Computed values

With r2SCAN+D3(BJ)-ATM, we obtain for tetragonal silver gallium sulfide an atomic volume of 21 A^3/atom. As measured, it has a volume of 21.30 Å³/atom (diffraction).